HSE06 predicts that hexagonal LiO (+3% shear strain between [0001] and [11-20]) has a calculated direct band gap of 4.338 eV. Experiment gives unstrained LiO (P63/mmc) an optical gap of 3.0 eV (powder, 295 K, UV/Vis diffuse reflectance).

HSE06 predicts that AgBr5Li4 (space group R3m) has a calculated direct band gap of 3.827 eV.